Computed values

Calculations on magnesia in P3m1, No. 156 with AM05 yield a volume of 12 Å³/atom. In the lab, MgO (Fm-3m) shows a volume of 9.28 Å³/atom (77 K, diffraction). Calculations on Cd2AgCuBa2S5 in Cm, No. 8 (+1.5% biaxial strain in the (001) plane) with DFT-r2SCAN yield a volume of 24 Å³/atom. With Vashishta (force field), we obtain for silicon dioxide in P2_1/c, No. 14 (-1.6% biaxial strain in the (001) plane) a volume of 13 Å³/atom. In experiments on unstrained SiO2 (P3221), the volume is 12.57 Å³/atom (diffraction). Calculations on CdBe3S3Se in Pmm2 with DFT-r2SCAN yield a volume of 17 Å³/atom. With DFT-r2SCAN, we obtain for TaTi3 in I4/mmm a volume of 18 Å³/atom. With DFT-PBEsol, we obtain for Mo2WTaN4 in Amm2, No. 38 a volume of 10 Å³/atom. With DFT (LDA), we obtain for Bi4P2S3 in P-3m1 a volume of 24 Å³/atom. With DFT-PBEsol, we obtain for PdTi2Mg2 in I4/mmm, No. 139 a volume of 18 Å³/atom. With LAK, we obtain for Pd6WMg in P4/mmm, No. 123 a volume of 16 Å³/atom. With optPBE-vdW, we obtain for MnSi2 in P6422 a volume of 12 Å³/atom. Calculations on BaSnF6 in R-3m (+2% uniaxial strain along [11-20]) with DFT-PBEsol yield a volume of 15 Å³/atom. With MEAM (force field), we obtain for iron palladium in I4_1/amd, No. 141 (+1% biaxial strain in the (001) plane) a volume of 14 Å³/atom. Calculations on Pb3Si5Ge8 in R3m, No. 160 with DFT-r2SCAN yield a volume of 25 Å³/atom. Calculations on Mg3STe2 in Imm2, No. 44 with B1WC yield a volume of 29 Å³/atom. With BEEF-vdW, we obtain for TaN in P63/mmc a volume of 11 Å³/atom. Experiment gives it a volume of 9.89 Å³/atom (diffraction). Calculations on ordered Mg0.5Zn0.5Se in P3m1, No. 156 with DFT-PBEsol yield a volume of 24 Å³/atom. Calculations on CdAlPSe in R3m with DFT-r2SCAN yield a volume of 24 Å³/atom. With DFT-PBEsol, we obtain for Ga3AlN3Sb in R3m a volume of 15 Å³/atom. Calculations on BaZnO2 in Cmcm with DFT-r2SCAN yield a volume of 16 Å³/atom. Experiment gives BaZnO2 (P3121) a volume of 17.00 Å³/atom (diffraction). Calculations on BiCdRbF6 in P312, No. 149 with DFT-r2SCAN yield a volume of 21 Å³/atom. With MACE-MPA-0+D3(BJ) (machine-learned potential), we obtain for Ga2GeSe in I-42d, No. 122 a volume of 24 Å³/atom. Calculations on ordered In0.25Al0.75As0.25Sb0.75 in Cm, No. 8 with DFT-r2SCAN yield a volume of 29 Å³/atom. Calculations on ZnHg2Pb2S5 in I-4m2, No. 119 with DFT-r2SCAN yield a volume of 28 Å³/atom. With DFT-HSE06, we obtain for AgTa2 in I4/mmm, No. 139 a volume of 18 Å³/atom. With vdW-DF-C09, we obtain for ordered Cs1.5Rb0.5PdTe2 in C2, No. 5 a volume of 36 Å³/atom. Calculations on Ti4PAsBiSb in P2/m, No. 10 (+3% biaxial strain in the (001) plane) with vdW-DF3-opt1 yield a volume of 19 Å³/atom. Calculations on MgCd3S2Se2 in R3m (at 3 GPa) with DFT-r2SCAN yield a volume of 25 Å³/atom. With DFT-HSE06, we obtain for YLaSeS in R3m, No. 160 a volume of 24 Å³/atom. Calculations on ordered Mg0.8Zn0.2S0.8Se0.2 in R3m, No. 160 with MACE-MPA-0 (machine-learned potential) yield a volume of 23 Å³/atom. Calculations on chalcopyrite CuBS2 (-0.5% uniaxial strain along [110]) with DFT (LDA) yield a volume of 13 Å³/atom. Calculations on Nb6WAl in Cmmm with DFT-r2SCAN yield a volume of 17 Å³/atom. Calculations on InZrHf in P4/nmm, No. 129 (-2.4% biaxial strain in the (110) plane) with PET-OMat-S (machine-learned potential) yield a volume of 23 Å³/atom.